Simulation summary

formula & symmetry & case & method & remark & highest spin magnetic moment among all atomic sites [μ_B] & measured \\
\hline
CeCoSb$_2$ (cerium cobalt antimonide) & P4/nmm & (100) surface plane, 8.6 Å film & GGA-PBEsol & - & 0.000 & - \\
GdTlS$_2$ (gadolinium thallium sulfide) & R-3m & - & TM & - & 6.754 & - \\
InCrO$_3$ (indium chromium oxide) & Pnma & - & r²SCAN & not the ground state & 2.568 & ordered moment 2.5 μB (for Cr, at 1.5 K, by neutron diffraction, on a polycrystal) \\
CuHgO$_2$ (copper mercury oxide) & C2/m & (010) surface plane, 4.5 Å film & HSE12 & - & 0.312 & - \\
AgBC4N4 & P-43m & Cr substituting for Ag, 1 in 4 & r²SCAN & doubtful & 3.393 & - \\
La$_2$ScAlO$_6$ (lanthanum scandium aluminum oxide) & P2$_1$/c & Ca$_{Sc}$ center, 1 in 4 & HLE16 & - & 0.103 & - \\
Ni2Mo3O8 & P63mc & Sb substituting for Mo, 1 in 6 & r²SCAN & - & 1.661 & - \\
MgNi$_2$O$_5$ (magnesium nickel oxide) & C222$_1$ & - & r2SCAN+rVV10 & - & 1.009 & - \\
VYOSe$_2$ & C2/m & - & HSE & - & 1.934 & - \\
Li$_2$MnF$_5$ (lithium manganese fluoride) & C2/c & - & GGA-PBEsol & - & 3.144 & - \\
Na3HoCl6 & P2_1/c, No. 14 & (001) surface plane, t_film = 5.0 Å & mTASK & - & 3.916 & - \\
MgCu$_3$O$_4$ (magnesium copper oxide) & Cmmm & - & HSE & - & 0.779 & - \\
SrHOBr & P6$_3$mc & Cl$_{O}$ center, 1 in 8 & r2SCAN+D3(BJ) & doubtful: differences from other cells or methods may come from unequal k-meshes, smearings or other settings & 0.717 & - \\
K2MnReF12 & R-3m & - & MS-PBEl & - & 2.713 & - \\
K$_4$IrO$_4$ (potassium iridium oxide) & C2/m & F$_{O}$ center, 1 in 16 & HSE & - & 1.429 & - \\
CmCl$_3$ & P6$_3$/m & (0001) surface plane, 4.1 Å film & optPBE-vdW & - & 6.734 & - \\
Tl$_2$MnSnCl$_6$ (thallium manganese tin chloride) & R-3 & (11-20) surface plane, 11.1 Å film & HSE12 & not the ground state; doubtful: the result may have an error that comes from the set-up or the analysis & 4.582 & - \\
ordered Hf$_{0.5}$Ti$_{0.5}$Br$_3$ & P-31m & - & rVV10 & doubtful & 0.326 & - \\
HfMoO$_4$ (hafnium molybdenum oxide) & I4$_1$/amd & (110) surface plane, 7.0 Å film & HISS & - & 1.383 & - \\
AuCoO2 & R-3m & (11-20) surface, 7.2 Å film & r2SCAN+rVV10 & - & 2.634 & - \\
olivine-type CoPO$_4$ & - & - & r2SCAN+rVV10 & not the ground state & 3.029 & ordered moment 3.1 μB (for Co, neutron powder diffraction) \\
SrKBrI$_2$ & Cmcm & S$_{Br}$ center, 25% S & HSE & doubtful & 0.797 & - \\
PaCl$_4$ (protactinium chloride) & I4$_1$/amd & (001) surface plane, 5.6 Å film & GGA-PBEsol & - & 1.105 & - \\
CaTi2O4-type Cr$_2$MgO$_4$ & - & - & GGA-PBEsol & not the ground state & 2.491 & Cr2MgO4 (I41/amd): ordered moment 1.63 μB (for Cr, neutron powder diffraction) \\